Simulation summary

Crystal, Space group, Case, Functional, Remark, Volume [Å³/atom], lab value
SrPdH6, R-3m, -1.5% uniaxial strain along [0001], OFR2, -, 10, -
CrFe4Pt, "F-43m, cubic", -, r2SCAN, -, 13, -
tetragonal AgGaS2, -, under biaxial strain of -4.5% in the (001) plane, MS0, -, 21, unstrained AgGaS2 (I-42d): volume = 21.30 Å³/atom (diffraction)
Rb2V2Br5Cl, "Amm2, orthorhombic", -, PBEsol, not the ground state, 29, -